{"compound": "Ag1 Rb1 Si2", "space_group": "P4/mmm", "method": "SevenNet-0 (machine-learned potential)", "remark": "doubtful: it relaxed to a cell whose proportions differ from the given one's by over 8%", "formation energy from the elements [eV atom⁻¹]": 0.60}
{"compound": "Be1 Cu2 Ge1 S4", "space_group": "I-42m", "method": "SOGGA", "formation energy from the elements [eV atom⁻¹]": -0.51}
{"compound": "Cu1 Ni2 Ru1", "space_group": "P-6m2", "method": "r²SCAN", "formation energy from the elements [eV atom⁻¹]": 0.13}
{"compound": "Ge2 La1 Ni2 Ti1", "space_group": "P-3m1", "method": "MACE-MPA-0 (machine-learned potential)", "formation energy from the elements [eV atom⁻¹]": -0.76}
{"compound": "Ca3 Mg1 N1", "space_group": "Pm-3m", "method": "WC", "formation energy from the elements [eV atom⁻¹]": -0.48}
{"compound": "La1 Li1 Te2", "space_group": "R-3m", "method": "optB88-vdW", "formation energy from the elements [eV atom⁻¹]": -1.45}
{"compound": "Br1 I1 K4 O1", "space_group": "I4mm", "method": "r²SCAN", "formation energy from the elements [eV atom⁻¹]": -1.64}
{"compound": "Cu2 Se4 Zn1 Zr1", "space_group": "I-42m", "method": "r²SCAN", "formation energy from the elements [eV atom⁻¹]": -0.77}
{"compound": "ordered SnTe0.75Se0.25", "space_group": "C2", "method": "PET-OMat-S (machine-learned potential)", "formation energy from the elements [eV atom⁻¹]": -0.20}
{"compound": "In1 K1 Se4 Zn2", "space_group": "I222", "method": "PBEsol", "formation energy from the elements [eV atom⁻¹]": -0.61}
{"compound": "α-NaAlO2", "space_group": "R-3m", "method": "WC", "formation energy from the elements [eV atom⁻¹]": -2.61, "experiment": "NaAlO2 (Pna21): formation enthalpy = -273 kcal/mol (298 K)"}
{"compound": "Ba1 O1 Te1 Zn1", "space_group": "Cmcm", "method": "r²SCAN", "formation energy from the elements [eV atom⁻¹]": -1.81}
{"compound": "cubic antiperovskite La3AlN", "method": "r²SCAN-L", "formation energy from the elements [eV atom⁻¹]": -0.88}
{"compound": "Sc2 Te3", "space_group": "C2/c", "method": "HSE06", "formation energy from the elements [eV atom⁻¹]": -1.42}
{"compound": "Al1 Rb1 Se2", "space_group": "R-3m", "method": "SCAN", "formation energy from the elements [eV atom⁻¹]": -1.13}
{"compound": "Cl3 Cs2 I1 Pb1", "space_group": "I4mm", "method": "PET-MAD-S 1.6 (machine-learned potential)", "formation energy from the elements [eV atom⁻¹]": -1.83}
{"compound": "Al1 N2 Ru1 Zr4", "space_group": "P-6m2", "method": "HSE06", "remark": "doubtful: it includes the strain energy of another functional's geometry", "formation energy from the elements [eV atom⁻¹]": -1.12}
{"compound": "In2 Ir1 Mg4 Pd1", "space_group": "P-6m2", "method": "r²SCAN", "formation energy from the elements [eV atom⁻¹]": -0.41}
{"compound": "spinel CdAl2O4", "method": "PBEsol+D4", "formation energy from the elements [eV atom⁻¹]": -2.56, "experiment": "formation enthalpy = -1917 kJ/mol (298 K, Kubaschewski's thermochemical tables)"}
{"compound": "Sr3AsIBr2", "space_group": "P4/mmm", "method": "MS-B86bl", "formation energy from the elements [eV atom⁻¹]": -1.77}
{"compound": "Cl6 Cs2 Pb1 Zn1", "space_group": "Fm-3m", "method": "vdW-DF3-opt1", "formation energy from the elements [eV atom⁻¹]": -1.71}
{"compound": "Co2VSi2", "space_group": "I4/mmm", "method": "HSE06", "formation energy from the elements [eV atom⁻¹]": -0.16}
{"compound": "hexagonal Mn3Sn", "space_group": "P63/mmc", "method": "MACE-MPA-0 (machine-learned potential)", "formation energy from the elements [eV atom⁻¹]": 0.09}
{"compound": "ordered YAl0.25Ga0.75O3", "space_group": "P-1", "method": "MACE-MPA-0+D3(BJ) (machine-learned potential)", "formation energy from the elements [eV atom⁻¹]": -3.11}
{"compound": "Ba1 La2 O6 Sn1", "space_group": "R3", "method": "PBEsol+D3", "formation energy from the elements [eV atom⁻¹]": -2.86}
{"compound": "Ti2SiN", "space_group": "R-3m", "method": "RPA@r²SCAN", "formation energy from the elements [eV atom⁻¹]": -1.08}
{"compound": "Ba4 Cu1 Na1 O6", "space_group": "C2/m", "method": "HSE06", "formation energy from the elements [eV atom⁻¹]": -2.05}
{"compound": "As2 Au3 Cu3", "space_group": "Fmmm", "method": "r²SCAN+D3(BJ)", "formation energy from the elements [eV atom⁻¹]": 0.54}
{"compound": "Sr2PdGa3", "space_group": "P-6m2", "method": "PBEsol", "formation energy from the elements [eV atom⁻¹]": -0.57}
{"compound": "RuNiCu", "space_group": "I4mm", "method": "r²SCAN", "formation energy from the elements [eV atom⁻¹]": 0.20}
{"compound": "Bi1 P2 Se1 Y4", "space_group": "P2/m", "method": "PBEsol", "formation energy from the elements [eV atom⁻¹]": -1.57}
{"compound": "ordered Cd0.8Hg0.2Te", "space_group": "R3m", "method": "PET-MAD-S 1.6 (machine-learned potential)", "formation energy from the elements [eV atom⁻¹]": -0.51}